Computed values

| Formula | Symmetry | Case | experiment | Theory | Remark | Result |
|---|---|---|---|---|---|---|
| YAgW2O8 | C2/m, monoclinic | - | - | HSE06 | - | theoretical minimum direct band gap 4.52 eV |
| ZnInAsSe | R3m, rhombohedral | - | - | r²SCAN's harmonic phonons | - | zero-point correction to Eg from r2SCAN phonons, excluding lattice expansion -39 meV; electron–phonon band gap shift at 300 K from r2SCAN phonons, excluding thermal expansion -109 meV |
| Hf2SnSb3 | P-4m2 | (100) surface | - | r²SCAN+rVV10 | perhaps lowered by a distortion | surface formation energy 1.11 J/m² |
| L10 iron palladium | P4/mmm, tetragonal | - | - | the RPA on formation and cohesion (on r²SCAN's orbitals) | - | ACFDT-RPA formation energy -0.18 eV/atom; atomisation energy per atom within the random phase approximation (RPA) 4.07 eV/atom |
| La2InN | P63/mmc, hexagonal | - | - | r2SCAN | the magnetic order is undecided | net magnetic moment μ 0.22 μ_B/atom |
| alpha-strontium metasilicate | - | interstitial hydrogen atom (H_i) | - | derived from HSE06, and from the study of a defect (r²SCAN, against HSE06's band edges) | - | formation energy of H⁺ with the Fermi level at the H donor level 2.17 eV |
| (10-17)-oriented FeSb2Se4 surface | R-3m, rhombohedral | - | - | r²SCAN+rVV10 | - | surface formation energy 0.28 J/m² |
| Er2HgS4 | Fd-3m | - | - | r²SCAN+rVV10 | 4f moments left out | net magnetic moment μ 0.00 μ_B/atom |
| (111)-oriented NaTl-type LiGa surface | - | - | - | r2SCAN | - | r2SCAN molecular adsorption energy of NH3 -0.63 eV |
| Sc3Hf2Si4 | P41212, tetragonal | - | - | r2SCAN | - | cell volume per atom 18.4 Å³/atom |
| ditantalum boride (Ta2B) | I4/mcm, tetragonal | (101) slab | - | r2SCAN | - | work function Φ 3.56 eV |
| Li3RhH4 | Cmcm | (041) surface | - | r2SCAN | - | surface formation energy 0.48 J/m² |
| Ta2V3Os | P63/mmc | - | - | r2SCAN | - | modulus of rigidity 97 GPa; Young's modulus 258 GPa |
| (11-20)-oriented Hf3Zr5N8 surface | R-3m, rhombohedral | slab: large | - | RPBE | - | energy of hydrogen adsorption with the revised Perdew–Burke–Ernzerhof (RPBE) functional -1.28 eV; energy of nitrogen adsorption with the revised Perdew–Burke–Ernzerhof (RPBE) functional -1.32 eV; hydrogen adsorption energy minus nitrogen adsorption energy calculated with the RPBE functional 0.046 eV |
| Hf2S3 | C2/m, monoclinic | - | - | LDA | - | cell volume per atom 18.6 Å³/atom |
| Cr2V4O13 | P21/c, monoclinic | - | Cr2V4O13 (P21/c): band gap = 2.52 eV (film, UV-vis spectroscopy) | r²SCAN+U | - | theoretical minimum direct band gap 2.23 eV |
| La4AuTe3 | Cmmm | - | - | r²SCAN+rVV10 | - | D_calc 7.15 g/cm³; decomposition energy ΔEd (compound minus competing phases) 23 meV/atom; cohesion energy 5.11 eV/atom; density of states at the Fermi energy 0.71 per eV per atom |
| (310)-oriented Pr3Si2 surface | P4/mbm, tetragonal | - | - | r2SCAN | - | surface formation energy 1.05 J/m² |
| (001)-oriented SrIr2Si2 surface | I4/mmm, tetragonal | - | - | RPBE | - | energy of carbon adsorption with the revised Perdew–Burke–Ernzerhof (RPBE) functional 3.95 eV |
| Li6Er(BO3)3 | P21/c, monoclinic | - | - | HSE06 | 4f levels left out | theoretical minimum direct band gap 6.61 eV; theoretical electronic band gap Eg with SOC included 6.61 eV |
| (015)-oriented HfNbB2 surface | Amm2, orthorhombic | - | - | LDA | - | surface formation energy 3.24 J/m² |
| Ba15SrCu16O24 | Cm | - | - | r²SCANh | - | theoretical energy band gap 3.12 eV |
| TiW2Re | F-43m, cubic | - | - | r2SCAN | - | cell volume per atom 15.4 Å³/atom |
| Ti5O2 | C2/c, monoclinic | - | - | r2SCAN | - | net magnetic moment μ 0.00 μ_B/atom |